Calculated properties

HISS predicts that B5N2SbPAs (space group Cm) (remark: doubtful: the cell and its end members may not have kept one structure) has a mixing energy relative to B5N2P2As and B5N2Sb2As in the Cm structure of 17.65 meV atom⁻¹.
PBEsol gives LaZn4Si3 (space group P4/mmm) a B0 of 90 GPa.
r2SCAN gives LuInB2O6 (space group R-3) a me* of 0.55 m0.
r2SCAN gives Na2Be2AsP (space group C2/m) a me* of 0.56 m0.
HSE06 gives ZrTiAs2 (space group P-6m2) a mean density of states in a window of roughly ±0.2 eV centred on EF of 0.281 states/eV per atom.
GAM predicts that CoNiAg (space group I4mm) has a magnetic moment per atom of 0.81 μ_B/atom.
PBEsol predicts that TaNiSi (space group F-43m) (at 10 GPa) (remark: without LO-TO splitting) has a highest-frequency Γ mode without LO–TO splitting of 337 cm^-1.
LDA predicts that MgZn2O3 (space group P-3m1) has a calculated electronic band gap of 1.91 eV. In the lab, MgZn2O3 (alloy, P63mc) shows a band gap of 3.99 eV (film, optical transmission).
SG4 predicts that Ag2ZnSiO4 (space group Pc) has a volume of 12.8 Å³/atom. In experiments on it, the volume is 12.98 Å³/atom (diffraction).
PBEsol gives La3YRh4 (space group Cm) a mean density of states in a window of roughly ±0.4 eV centred on EF of 0.488 states/eV per atom, a Hill shear modulus of 22.29 GPa, a VRH-averaged elastic modulus E of 61.77 GPa, a highest Gamma-point phonon wavenumber of the calculated cell of 152.2 cm^-1, a mixing energy relative to LaRh and YRh in the Cmcm structure of 5.003 meV atom⁻¹ and a Hill-averaged Poisson ratio of 0.386.
MS-PBEl predicts that KSnFI2 (space group P21/m) ((001) in-plane biaxial strain of -1.5%) has a calculated electronic band gap of 2.89 eV.
PBEsol gives AlBN2 (space group R3m) (at 1.5 GPa) a lowest optical phonon frequency at Γ (imaginary shown as negative) of 300.8 cm^-1, a direction-averaged lattice contribution to the thermal conductivity at room temperature of 35.15 W m⁻¹ K⁻¹, a lattice thermal conductivity perpendicular to the c axis at room temperature of 31.35 W m⁻¹ K⁻¹ and a Tr(κL)/3 at room temperature with zero isotopic mass variance of 35.61 W m⁻¹ K⁻¹.